{"formula": "TaW2N3", "sg": "R32", "case": "Bi_Ta, 1-in-4 doping, with +2% equibiaxial strain parallel to (0001)", "xc": "r²SCAN", "near-Fermi-level density of states (DOS, window half-width ≈ 0.4 eV) [states/eV per atom]": 0.421}
{"formula": "YBCO (YBa2Cu3O7)", "case": "In substituting for Cu (5-fold site), 8.33% In", "xc": "GGA-PBE", "near-Fermi-level density of states (DOS, window half-width ≈ 0.4 eV) [states/eV per atom]": 0.263}
{"formula": "Ni3Cu3Al2", "sg": "P-4m2", "case": "neutral Cu-on-Ni antisite (site 1 of 3), 32-atom cell", "xc": "GGA-PBEsol", "near-Fermi-level density of states (DOS, window half-width ≈ 0.4 eV) [states/eV per atom]": 0.393}
{"formula": "K2NaCoF6", "sg": "F-43m", "xc": "MS2", "remark": "doubtful", "near-Fermi-level density of states (DOS, window half-width ≈ 0.4 eV) [states/eV per atom]": 0.394, "electron spin polarization in an energy window around E_F [%]": -95.09}
{"formula": "Pd3Li3Al2", "sg": "Pmm2", "case": "Ag_Pd (site 1 of 2), site fraction 1/12", "xc": "GGA-PBE", "near-Fermi-level density of states (DOS, window half-width ≈ 0.4 eV) [states/eV per atom]": 0.400}
{"formula": "Mg2AlB6", "sg": "P6/mmm", "xc": "r²SCAN", "near-Fermi-level density of states (DOS, window half-width ≈ 0.4 eV) [states/eV per atom]": 0.143}
{"formula": "Sr3Ca", "sg": "P6_3/mmc", "xc": "LDA", "remark": "doubtful", "near-Fermi-level density of states (DOS, window half-width ≈ 0.4 eV) [states/eV per atom]": 1.139}
{"formula": "Hf4N3", "sg": "Fmmm", "xc": "LDA", "near-Fermi-level density of states (DOS, window half-width ≈ 0.4 eV) [states/eV per atom]": 0.453}
{"formula": "Hf2Co3GeSi3", "sg": "Amm2", "xc": "rSCAN", "near-Fermi-level density of states (DOS, window half-width ≈ 0.4 eV) [states/eV per atom]": 0.589}
{"formula": "ScRu3C", "sg": "Pm-3m", "case": "Hf_Sc, 25% Hf doping", "xc": "GGA-PBE", "near-Fermi-level density of states (DOS, window half-width ≈ 0.4 eV) [states/eV per atom]": 0.565}
{"formula": "TiNb2Mo2N5", "sg": "P3m1", "case": "neutral Nb vacancy (site 1 of 2), 40-atom cell", "xc": "r²SCAN", "near-Fermi-level density of states (DOS, window half-width ≈ 0.4 eV) [states/eV per atom]": 0.371}
{"formula": "Pt", "sg": "Fm-3m", "xc": "optB88-vdW", "near-Fermi-level density of states (DOS, window half-width ≈ 0.4 eV) [states/eV per atom]": 1.566, "Hill shear modulus [GPa]": 53.71, "isotropic Young's modulus in the Voigt–Reuss–Hill (VRH) scheme [GPa]": 150.2, "elastic tensor component C11 [GPa]": 300.2, "elastic tensor component C12 [GPa]": 217.2, "elastic tensor component C44 [GPa]": 63.79, "expt.": "shear modulus 61 GPa (fcc), Young's modulus 172 GPa (fcc), C11 347 GPa (cubic, single crystal, 298 K), C12 245.8 GPa (single crystal, 300 K, inelastic X-ray scattering), C44 76 GPa (fcc)"}
{"formula": "FePt2Ni", "sg": "P4/mmm", "case": "Mn substituting for Fe, 12.5% Mn", "xc": "GGA-PBE", "near-Fermi-level density of states (DOS, window half-width ≈ 0.4 eV) [states/eV per atom]": 0.901, "electron spin polarization in an energy window around E_F [%]": -41.63, "cell spin magnetic moment [μB]": 38.4, "max. atomic spin moment m_s [μB]": 3.708}
{"formula": "MoNbTe4", "sg": "P-6m2", "xc": "rev-vdW-DF2", "near-Fermi-level density of states (DOS, window half-width ≈ 0.4 eV) [states/eV per atom]": 0.463}
{"formula": "TaSi4C5", "sg": "P3m1", "case": "N substituting for C (site 3 of 5), 1 in 20", "xc": "GFN1-xTB (tight binding)", "near-Fermi-level density of states (DOS, window half-width ≈ 0.4 eV) [states/eV per atom]": 0.225}
{"formula": "BaTiGe", "sg": "P4/nmm", "case": "In_Ge, -1.6% equibiaxial strain parallel to (001), In doping level 12.5%", "xc": "GGA-PBE", "near-Fermi-level density of states (DOS, window half-width ≈ 0.4 eV) [states/eV per atom]": 1.266}